Simulation summary

low-temperature germanium disulphide in Fdd2 by BEEF-vdW, with its ensemble's spread -> formation energy per atom -0.3 eV per atom [measured: GeS2 (phase not stated): formation enthalpy -125.4 kJ/mol (298 K)]
calcium tantalum oxynitride (CaTaO2N) in Pmc2_1 by r²SCAN -> formation energy per atom -2.7 eV per atom
GdFeO3 in Pnma by HSE06+D3 -> formation energy per atom -2.8 eV per atom [measured: formation enthalpy -2.83 eV/atom (compiled experimental thermochemistry)]
Sr5Nb4O15 in P-3c1 by r2SCAN+D3 -> formation energy per atom -3.3 eV per atom
body-centered orthorhombic beryllium dihydride by HSE06 -> formation energy per atom -0.1 eV per atom [measured: BeH2 (phase not stated): formation enthalpy -0.0665 eV/atom (298.15 K)]
AlB2-type scandium diboride in P6/mmm by r²SCAN -> formation energy per atom -0.9 eV per atom [measured: formation enthalpy -63.3 kcal/mol (298 K)]
Y5Si3 in P63/mcm by revTPSS -> formation energy per atom -0.8 eV per atom
LiAlSi2O6 in C2/c by r2SCAN+D3 -> formation energy per atom -3.1 eV per atom [measured: formation enthalpy -3053.5 kJ/mol (α-spodumene, 298.15 K)]
MgAgAs-type ErPdSb by optB88-vdW -> formation energy per atom -1.1 eV per atom
GaBr3 in P21/c by BEEF-vdW, with its ensemble's spread -> formation energy per atom -0.9 eV per atom [measured: GaBr3 (phase not stated): formation enthalpy -92.4 kcal/mol (298 K)]
dicesium carbonate (Cs2CO3) in P2_1/c by r2SCAN+D4 -> formation energy per atom -1.9 eV per atom [measured: formation enthalpy -1119 kJ/mol (298 K)]
alpha-potassium acid fluoride by r2SCAN+D3 -> formation energy per atom -2.5 eV per atom [measured: formation enthalpy -927.7 kJ/mol, or -2.404 eV/atom (298.15 K)]
B2 ScAu by r2SCAN0 -> formation energy per atom -0.9 eV per atom [measured: formation enthalpy -0.789 eV/atom]
cerium hexaboride (CeB6) in Pm-3m by r²SCAN -> formation energy per atom -0.6 eV per atom [measured: formation enthalpy -351.46 kJ/mol (298 K)]
Mn2Al3Si3O11(OH)3 in P21/m by optB86b-vdW -> formation energy per atom -2.5 eV per atom
Ta2AlC MAX phase by PBE+D3 -> formation energy per atom -0.6 eV per atom
anatase TiO2 in I41/amd by r2SCAN+rVV10 -> formation energy per atom -3.4 eV per atom [measured: formation enthalpy -939.7 kJ/mol (anatase, 298 K)]
Cr5Si3 in I4/mcm by optB86b-vdW -> formation energy per atom -0.3 eV per atom [measured: formation enthalpy -270 kJ/mol, or -0.35 eV/atom]
Li2WO3(TeO3) in P21/c by SCAN -> formation energy per atom -2.0 eV per atom
bytízite (Cu3SbSe3) by PBE0 -> formation energy per atom -0.3 eV per atom [measured: formation enthalpy -164 kJ/mol (powder, 298 K, EMF)]
zirconium nickel stannide half-Heusler by HSEsol -> formation energy per atom -0.8 eV per atom
Tl2Hg3Se4 in C2/c by vdW-DF2 -> formation energy per atom -0.2 eV per atom
alpha-quartz germanium(IV) oxide in P3_121 by vdW-DF-cx -> formation energy per atom -1.7 eV per atom [measured: formation enthalpy -550 kJ/mol (298 K, thermochemical tables)]
demicheleite-(Cl) (bismuth thiochloride) in Pnma by HSE06+D3 -> formation energy per atom -0.8 eV per atom [measured: formation enthalpy -0.717 eV per atom (give or take 0.023, at 298 K, from decomposition pressures)]
Eu3Sb4S9 in Pnma by r2SCANh -> formation energy per atom -1.1 eV per atom
antifluorite sodium monosulfide by vdW-DF-cx -> formation energy per atom -1.1 eV per atom [measured: formation enthalpy -364.8 kJ/mol (298 K)]
scheelite-type strontium molybdate(VI) in I4_1/a by PET-MAD (a learned potential that was trained on r2SCAN), at its own relaxed structure and not DFT's -> formation energy per atom -2.8 eV per atom [measured: formation enthalpy -1561.1 kJ/mol (298 K)]
GdPd3 in Pm-3m by r2SCAN+rVV10 -> formation energy per atom -0.9 eV per atom [measured: formation enthalpy -319 kJ/mol (powder, direct synthesis calorimetry)]
marcasite-type OsP2 in Pnnm by r2SCANh -> formation energy per atom -0.7 eV per atom [measured: formation enthalpy -33 kcal/mol, or -0.477 eV/atom (298 K)]
black orthorhombic caesium lead triiodide by HSE06 -> formation energy per atom -1.1 eV per atom [measured: formation enthalpy -538.9 kJ/mol, or -1.117 eV/atom (solution calorimetry in DMSO)]
rutile tin(IV) oxide by HSE06 -> formation energy per atom -1.7 eV per atom [measured: formation enthalpy -577.63 kJ/mol (tetragonal, 298 K)]
bismuth orthotantalate (BiTaO4) in Pnna by BLYP -> formation energy per atom -2.3 eV per atom